First-principles data

Crystal & Symmetry & System & Method & Remark & Result & experiment \\
\hline
CsAcS2 & R3m & - & r2SCAN+rVV10 & - & theoretical largest energy gap near the Fermi level 3.187 eV; theoretical energy gap between occupied and unoccupied states 3.187 eV & - \\
Ga4As3Sb & I-42m & Si at the Ga position, 1 in every 20 substituted & hybrid DFT (HSE06) & - & theoretical largest energy gap near the Fermi level 0.879 eV; theoretical energy gap between occupied and unoccupied states 0.000 eV & GaAs0.75Sb0.25 (alloy, F-43m): band gap = 1.08 eV (film, 300 K, photoemission) \\
Zn8SSe7 & P3m1 & Cl at the Se position (site 3 of 7), 1 in every 21 substituted & hybrid DFT (HSE06) & doubtful: the k-mesh, or the interpolation on it, may be too coarse & theoretical largest energy gap near the Fermi level 1.963 eV & - \\
RbKAgP & Amm2 & neutral P-on-Ag antisite, 32-atom host supercell & DD-RSH-CAM & - & theoretical largest energy gap near the Fermi level 1.598 eV; theoretical energy gap between occupied and unoccupied states 1.598 eV & - \\
MnHfF6 & Fm-3m & Y at the Hf position, 1 in every 4 substituted & hybrid DFT (HSE06) & doubtful: the run may have ended in a false, metastable or unconverged electronic or spin state & theoretical largest energy gap near the Fermi level 4.743 eV & - \\
K2BaMgP2O8 & P-3m1 & Sn at the P position, 1 in every 6 substituted & HSE06@PBE & - & theoretical largest energy gap near the Fermi level 3.650 eV; theoretical energy gap between occupied and unoccupied states 2.116 eV; total spin magnetic moment of the cell 1 μ_B; highest spin magnetic moment among all atomic sites 0.341 μ_B & - \\
Cs2Ca2PAs & P4mm & neutral Cs monovacancy (next to 2 As, 4 Ca, 4 Cs and 4 P), 48-atom host supercell & hybrid DFT (HSE06) & - & theoretical largest energy gap near the Fermi level 2.151 eV; total spin magnetic moment of the cell 1 μ_B; highest spin magnetic moment among all atomic sites 0.123 μ_B & - \\
Al3P2As & Pm & - & SCAN & - & theoretical largest energy gap near the Fermi level 1.633 eV; theoretical energy gap between occupied and unoccupied states 1.633 eV & - \\
Sr2HgP2 & Cmc21 & Te at the P position (8-fold site), 1 in every 12 substituted & hybrid DFT (HSE06) & - & theoretical largest energy gap near the Fermi level 0.980 eV; theoretical energy gap between occupied and unoccupied states 0.000 eV & - \\
monoclinic gallium(II) telluride & C2/m & Hg at the Ga position (site 1 of 3), x_Hg = 8.33% & HSE06+D3(BJ) & - & theoretical largest energy gap near the Fermi level 1.218 eV; theoretical energy gap between occupied and unoccupied states 0.000 eV & undoped GaTe (layered, C2/m): band gap = 1.8 eV (0 K) \\
Mg2Hg2ZnS5 & Cm & - & hybrid DFT (HSE06) & - & theoretical largest energy gap near the Fermi level 2.136 eV; theoretical energy gap between occupied and unoccupied states 2.136 eV & - \\
Y2MnSe4 & Fd-3m & neutral Se monovacancy, 28-atom host supercell & hybrid DFT (HSE06) & doubtful: the moment doesn't fit the electron count, so bands are partly filled on this k-mesh & theoretical largest energy gap near the Fermi level 1.306 eV; theoretical energy gap between occupied and unoccupied states 0.000 eV; total spin magnetic moment of the cell 18.5 μ_B; highest spin magnetic moment among all atomic sites 4.516 μ_B & - \\
Ga3Al4P4As3 & R3m & - & hybrid DFT (HSE06) & - & theoretical largest energy gap near the Fermi level 1.922 eV; theoretical energy gap between occupied and unoccupied states 1.922 eV & - \\
Li2O & Fm-3m & - & DFT (LDA) & - & theoretical largest energy gap near the Fermi level 4.861 eV; theoretical energy gap between occupied and unoccupied states 4.861 eV & band gap = 8.0 eV (single crystal) \\
Mg2TeO5 & C2/c & In at the Mg position, x_In = 8.33% & DFT-PBEsol & - & theoretical largest energy gap near the Fermi level 2.034 eV; theoretical energy gap between occupied and unoccupied states 0.000 eV & - \\
Cu4In3AlO8 & C2/m & - & hybrid DFT (HSE06) & - & theoretical largest energy gap near the Fermi level 1.939 eV; theoretical energy gap between occupied and unoccupied states 1.939 eV & - \\
Ruddlesden-Popper Ba2ZrO4 & - & vanadium at the Zr position, 1 in every 5 substituted & DFT (r2SCAN) & - & theoretical largest energy gap near the Fermi level 1.349 eV; theoretical energy gap between occupied and unoccupied states 1.120 eV & - \\
potassium niobium oxide & Pm & Bi at the Nb position, 1 in every 6 substituted & PBEsol0 & doubtful: the cell isn't fully relaxed & theoretical largest energy gap near the Fermi level 3.947 eV; theoretical energy gap between occupied and unoccupied states 3.947 eV & - \\
InAl7As8 & Pmm2 & - & hybrid DFT (HSE06) & - & theoretical largest energy gap near the Fermi level 1.998 eV; theoretical energy gap between occupied and unoccupied states 1.998 eV & - \\
InAl5P2Sb4 & P1 & neutral P-on-Al antisite (site 5 of 5), 36-atom host supercell & PBEsol0 & - & theoretical largest energy gap near the Fermi level 1.790 eV; theoretical energy gap between occupied and unoccupied states 1.790 eV & - \\
LiB6C & Amm2 & neutral B monovacancy (site 2 of 5), 64-atom host supercell & hybrid DFT (HSE06) & - & theoretical largest energy gap near the Fermi level 0.745 eV; theoretical energy gap between occupied and unoccupied states 0.745 eV; total spin magnetic moment of the cell 1 μ_B; highest spin magnetic moment among all atomic sites 0.289 μ_B & - \\
MgHgZn4Te6 & Cm & Al at the Zn position (site 1 of 4), x_Al = 25% & vdW-DF3-opt1 & - & theoretical largest energy gap near the Fermi level 0.499 eV; theoretical energy gap between occupied and unoccupied states 0.000 eV & - \\
fergusonite yttrium niobate & - & - & TM & - & theoretical largest energy gap near the Fermi level 3.700 eV; theoretical energy gap between occupied and unoccupied states 3.700 eV & band gap = 4.4 eV (transmittance) \\
CuNbO3 & P-1 & - & GW (G0W0@r2SCAN) & - & theoretical largest energy gap near the Fermi level 1.937 eV; theoretical energy gap between occupied and unoccupied states 1.937 eV & CuNbO3 (monoclinic, C2/m): band gap = 2.0 eV \\